Task: estimate the HSE06 hybrid DFT result for Bi3Te2S in P-3m1 (-2.4% biaxial strain in the (0001) plane) (remark: doubtful: the gap is so narrow that the bands may be crossed or inverted).
Answer: calculated band gap 0.1 eV

Task: estimate the DFT (PBEsol) result for tetragonal perovskite TiBaO<sub>3</sub> (+1.2% uniaxial deformation along [110]).
Answer: calculated band gap 1.7 eV
In the lab, unstrained TiBaO3 (tetragonal, P4mm) shows a band gap of 3.2 eV (approximate).

Task: estimate the PBE0@PBE result for trigonal GeBi<sub>3</sub>SbTe<sub>7</sub> in P3m1, #156 (remark: doubtful: the step to a band edge, which was taken from another method's bands, may not hold here).
Answer: calculated band gap 1.0 eV

Q: What does rVV10+U give for tetragonal Mn<sub>2</sub>OSe in P-4m2, #115 (biaxially strained by +2% in the (001) plane, cell otherwise fixed)?
A: The calculated band gap is 0.4 eV.

Task: estimate the GLLB-SC result for a freestanding sheet of ordered W<sub>0.5</sub>Mo<sub>0.5</sub>S<sub>2</sub> (uniaxial ΔL/L<sub>0</sub> = +1.5% along the in-plane direction orthogonal to a shortest lattice vector).
Answer: calculated band gap 2.4 eV

Q: What does PBE0@PBE give for a freestanding sheet of Al<sub>6</sub>Se<sub>5</sub>S?
A: The calculated band gap is 3.4 eV.

Q: What does DFT (PBE) give for monoclinic VW<sub>2</sub>Si<sub>6</sub> in C2/m, #12?
A: The calculated band gap is 0.0 eV.

Task: estimate the PBE0 result for wurtzite Si<sub>0.5</sub>Ge<sub>0.5</sub> (+1.2% uniaxial deformation along [11-20]) (remark: doubtful: the step to a band edge, which was taken from another method's bands, may not hold here).
Answer: calculated band gap 1.5 eV
Experimentally, Si0.5Ge0.5 (alloy, amorphous) has an optical gap of 1.43 eV (film, hydrogenated a-Si,Ge:H, about 50 at.% Ge, magnetron sputtered, Tauc plot).

Q: What does r2SCAN meta-GGA give for tetragonal Fe<sub>2</sub>SrGeO<sub>6</sub> in P4/mmm, #123 (under 2 GPa pressure)?
A: The calculated band gap is 0.0 eV.

Task: estimate the HSE06@PBE result for NaAlAsI in Fmmm (+1% biaxial strain in the (010) plane).
Answer: calculated band gap 1.8 eV

Task: estimate the HSE06 hybrid DFT result for rhombohedral Mn<sub>2</sub>FeLiO<sub>6</sub> in R3, #146.
Answer: calculated band gap 3.2 eV

Task: estimate the revPBE result for orthorhombic VGeSi in F222, #22 (+2.4% isotropic strain within the (010) plane).
Answer: calculated band gap 0.0 eV

Task: estimate the r²SCAN+rVV10 result for ScGaN2 in R-3m (on the lattice of ScInN2).
Answer: calculated band gap 1.1 eV

Task: estimate the HSE06 hybrid DFT result for rhombohedral GaGdO<sub>3</sub> in R3c, #161.
Answer: calculated band gap 5.0 eV

Task: estimate the WC result for orthorhombic ordered Hf<sub>0.5</sub>Zr<sub>0.5</sub>O<sub>2</sub> in Cmmm, #65.
Answer: calculated band gap 3.6 eV

Task: estimate the DFT (PBE) result for monoclinic ZrSiO<sub>4</sub> in P2, #3.
Answer: calculated band gap 4.7 eV
In the lab, ZrSiO4 (amorphous) shows a band gap of 6.0 eV.

Task: estimate the DFT (PBEsol) result for tetragonal HgCu<sub>2</sub>SiS<sub>4</sub> in I-4, #82.
Answer: calculated band gap 0.5 eV

Q: What does DFT (PBEsol) give for cubic Fe<sub>3</sub>Mn in Pm-3m, #221 (+1% isotropic strain within the (001) plane) (remark: doubtful)?
A: The calculated band gap is 0.0 eV.

Q: What does HSEsol give for orthorhombic MnCrTe<sub>2</sub> in Pmma, #51 (initial space group: Pmma)?
A: The calculated band gap is 0.0 eV.

Q: What does r²SCAN+D3(BJ) give for tetragonal SnPb in P4/mmm, #123?
A: The calculated band gap is 0.0 eV.

Task: estimate the DFT (PBEsol) result for tetragonal PdCo<sub>2</sub>Ti in P4mm, #99.
Answer: calculated band gap 0.0 eV

Task: estimate the HSE06 hybrid DFT result for 1T-HfSe<sub>2</sub>.
Answer: calculated band gap 0.9 eV
Measurements on it find a band gap of 1.13 eV (n-type).

Task: estimate the rev-vdW-DF2 result for fluorite MgF<sub>2</sub>.
Answer: calculated band gap 6.2 eV
When MgF2 (P42/mnm) is measured, the band gap is 12.0 eV.

Task: estimate the DFT (PBE) result for Ge3Si3N8 in R3 (+0.75% uniaxial strain along [0001]).
Answer: calculated band gap 2.8 eV

Q: What does HSE06 hybrid DFT give for herzenbergite (SnS) (+0.5% uniaxial deformation along [001])?
A: The calculated band gap is 1.3 eV.
As measured, unstrained SnS (Pnma) has a band gap of 1.01 eV (powder, diffuse reflectance spectroscopy).

Q: What does HSEsol give for diamond-cubic Ge in Fd-3m?
A: The calculated band gap is 0.3 eV.

Task: estimate the r²SCAN+rVV10 result for In3GaTeSe3 in P3m1.
Answer: calculated band gap 0.6 eV

Q: What does r2SCAN meta-GGA give for orthorhombic TiVHf<sub>2</sub>O<sub>8</sub> in Pmm2, #25?
A: The calculated band gap is 0.0 eV.

Q: What does DFT (PBEsol) give for monoclinic Sn<sub>4</sub>Cu<sub>3</sub>Au<sub>4</sub>Pd in C2/m, #12 (under 3 GPa pressure)?
A: The calculated band gap is 0.0 eV.

Q: What does HSE06@PBE give for orthorhombic AgAsF<sub>4</sub> in Cmmm, #65 (lattice fixed to that of AgSbF<sub>4</sub>)?
A: The calculated band gap is 2.9 eV.

Task: estimate the GW (G0W0@PBE) result for cubic RePb<sub>2</sub>LiO<sub>6</sub> in Fm-3m, #225.
Answer: calculated band gap 2.0 eV

Q: What does DFT (PBEsol) give for a freestanding sheet of SnO (biaxial in-plane strain ε = -1.2%)?
A: The calculated band gap is 3.0 eV.